1. Hf3ZrN4 [Cmmm]: DFT (PBE) V/N 11.8 Å³/atom
2. tetragonal GeO2, +1% [100] uniaxial strain: DFT (PBEsol) strain energy Es 0.452 meV per atom, applied uniaxial stress (σ > 0 for tension) 1.805 GPa
3. fluorite ZrO2, at 12 GPa: r2SCAN meta-GGA V/N 10.5 Å³/atom; vs measured: ZrO2 (Fm-3m) at ambient pressure: volume 10.99 Å³/atom (diffraction)
4. cubic HfOS [P2_13], +1.5% (001) biaxial strain, out-of-plane dimension fixed: PBE0@PBE calculated direct band gap 5.579 eV
5. trigonal TiNb2N3 [P-3m1]: DFT (PBEsol) a-axis lattice constant 3.035 angstrom, c lattice constant 7.597 angstrom, calculated density 7.556 g cm⁻³, mean nearest-neighbor separation 2.149 angstrom
6. trigonal ordered Ga0.5Al0.5N [P3m1], under biaxial strain of +2% in the (0001) plane: GW (G0W0 from PBE) calculated bandgap 4.02 eV
7. MgZnO2 [Cm], P3m1 order: HSE06 hybrid DFT calculated bandgap 3.40 eV; vs measured: Mg0.5Zn0.5O (alloy): band gap 4.5 eV (film)
8. tetragonal Hf2SiN4 [I-42d]: DFT (PBE) V/N 12.6 Å³/atom
9. cubic PbZrO3 [Pm-3m], Pm-3m starting model: PBE+rVV10L calculated direct band gap 2.401 eV
10. hexagonal BiVS4 [P-6m2], +0.8% [11-20] uniaxial strain: DFT-LDA magnetic moment per atom 0.10 μB/atom
11. rhombohedral ordered AlAs0.5Sb0.5 [R3m]: HSE06+D3(BJ) calculated bandgap 1.06 eV
12. trigonal SnZrWSe6 [P3m1]: DFT (PBEsol) (remark: doubtful: it includes the strain energy of another functional's geometry) formation enthalpy -0.60 eV atom⁻¹
13. rhombohedral Y2Te2S [R-3m]: DFT-LDA (remark: without LO-TO splitting) top zone-centre optical mode 241 cm^-1
14. high cristobalite (SiO2), +3.6% [001] uniaxial strain: non-SCC DFTB (tight binding) strain energy Es 5.834 meV per atom, applied uniaxial stress (σ > 0 for tension) 3.350 GPa
15. monoclinic TiTaNb5N7 [Cm]: MACE-MPA-0 (machine-learned potential) GH 79.17 GPa, Hill-averaged Young's modulus 217.9 GPa, VRH Poisson's ratio 0.376, speed of sound (longitudinal, polycrystalline) 6.767 km s⁻¹, speed of sound (shear waves, polycrystal) 3.018 km s⁻¹, Debye characteristic temperature from elastic data 458.6 K
16. Ge2HfSiN4O2 [P1], +2% uniaxial strain along [010], other dimensions held: DFT (PBE) mean nearest-neighbor separation 1.775 angstrom, shortest bond length from Ge to its first coordination sphere 1.797 angstrom, distance from germanium to the furthest atom in its first coordination sphere 1.901 angstrom
17. orthorhombic ZnB4Ge [Pmmm], at the lattice parameters of ZnB4Pb: r2SCAN meta-GGA calculated bandgap 0.00 eV
18. hexagonal Mg3Ir [P6_3/mmc], under biaxial strain of +1.5% in the (0001) plane: DFT (PBEsol) DOS near EF (about ±0.2 eV) 0.336 states/eV per atom, strain energy Es 4.979 meV per atom, average in-plane stress (tensile positive) 2.857 GPa
19. hexagonal ordered Si0.5Sn0.5 [P6_3mc], at 2 GPa: r2SCAN meta-GGA enthalpy difference with respect to the I-4m2 structure -239.7 meV per atom
20. tetragonal Sr2TiSnO6 [P4/mmm]: HSE06 hybrid DFT calculated direct band gap 4.631 eV
21. cubic perovskite CsMgF3, -3% [111] uniaxial strain: DFT (PBEsol) CBM effective mass 0.43 m₀
22. TaS2, nanosheet, ε_biax = -1.6% in plane: DFT (PBE) DOS near EF (about ±0.2 eV) 0.735 states/eV per atom, strain energy Es 8.386 meV per atom, mean in-plane 2D stress (positive = tensile) -2.678 N/m
23. cubic MgCa2TeO6 [Fm-3m]: r2SCAN meta-GGA formation enthalpy -2.46 eV atom⁻¹
24. hcp Ir [P63/mmc], at 5 GPa: GFN1-xTB (tight binding) (remark: without LO-TO splitting) top zone-centre optical mode 115 cm^-1
25. trigonal Zr5TaC4 [P3m1], at 3 GPa: DFT (PBE) DOS near EF (about ±0.2 eV) 0.523 states/eV per atom
26. hexagonal Ag2Bi [P6/mmm]: PET-OMAD-S (machine-learned potential) formation enthalpy 0.13 eV atom⁻¹
27. hexagonal WSSe [P-6m2], under biaxial strain of -2% in the (0001) plane: vdW-DF-cx V/N 18.4 Å³/atom
28. trigonal ordered In0.25Ga0.75Te [P3m1]: PET-MAD-S 1.6+D3(BJ) (machine-learned potential) formation enthalpy -0.43 eV atom⁻¹
29. LiPbAs [P42/mmc]: r2SCAN meta-GGA lowest optical phonon frequency at Γ (imaginary shown as negative) -128.1 cm^-1
30. cubic Cd2V2O7 [Fd-3m]: DFT (PBEsol) VRH Poisson's ratio 0.293, speed of sound (longitudinal, polycrystalline) 7.200 km s⁻¹, speed of sound (shear waves, polycrystal) 3.893 km s⁻¹, Debye characteristic temperature from elastic data 579.7 K
31. 14H-SiC [P3m1], +1.6% [11-20] uniaxial strain: DFT (PBEsol) strain energy Es 3.676 meV per atom, applied uniaxial stress (σ > 0 for tension) 7.103 GPa
32. CdV2O6 [Fm-3m], at 20 GPa: DFT-LDA V/N 10.2 Å³/atom; vs measured: CdV2O6 (C2/m) at ambient pressure: volume 12.01 Å³/atom (diffraction)